Task: estimate the AM05 result for neutral V<sub>S</sub> in zinc blende cadmium sulfide (space group F-43m) (S-rich environment, 32 atoms per supercell).
Answer: formation energy 3.15 eV

Q: What does PBE+D3(BJ) give for neutral Hf<sub>Zr</sub> in ordered Hf<sub>0.5</sub>Zr<sub>0.5</sub>SeTe (space group P2/m) (simulation box of 24 atoms)?
A: The density of states within about 0.4 eV of the Fermi level is 0.237 states/eV per atom.

Q: What does DFT (r2SCAN) give for In<sub>Sn</sub> in ordered Sn<sub>0.25</sub>Si<sub>0.75</sub> (space group R-3m) (1-in-8 replacement)?
A: The substitution energy is 0.28 eV.

Task: estimate the PBE+D3(BJ) result for In3AlGa2P3As3 (space group P31m).
Answer: formation energy -0.22 eV/atom

Task: estimate the DFT (r2SCAN) result for a (100) slab of MnCoF<sub>4</sub> (space group Cmmm) (t<sub>film</sub> = 10.1 Å) (remark: not the ground state; doubtful: the run may have ended in a false, metastable or unconverged electronic or spin state).
Answer: work function 5.10 eV

Experiment gives BaZr0.5Ti0.5O3 (alloy, Pm-3m) a band gap of 3.3 eV (diffuse reflectance).
Task: estimate the PBE0 result for ordered BaZr<sub>0.5</sub>Ti<sub>0.5</sub>O<sub>3</sub> (space group Fm-3m).
Answer: calculated band gap 4.63 eV

Q: What does DFT-LDA give for the (100) surface of orthorhombic NiGe (space group Pnma) (13.3 Å film)?
A: The work function is 4.88 eV.

Task: estimate the DFT (r2SCAN) result for the (11-20) surface of AuCuSn2 (space group P-6m2) (8.5 Å film).
Answer: work function 4.53 eV

Task: estimate the DFT (PBE) result for Pd<sub>6</sub>InPb (space group P4/mmm) (remark: doubtful).
Answer: density of states within about 0.4 eV of the Fermi level 0.516 states/eV per atom

Task: estimate the PW91 result for Mg<sub>Al</sub> (site 1 of 2) in GaAl<sub>2</sub>B<sub>2</sub>N<sub>5</sub> (space group Cm) (25% Mg doping) (remark: doubtful).
Answer: net spin moment of the cell 0.000 μB and largest spin moment on one atom 0.000 μB

Q: What does PET-OMat-S (machine-learned potential) give for a (0001) slab of FeCo<sub>2</sub> (space group P-3m1) (t<sub>film</sub> = 18.5 Å)?
A: The surface energy is 2.12 J/m2.

Q: What does PBE0@PBE give for a 2D sheet of antimony triiodide?
A: The ionization energy is 7.02 eV.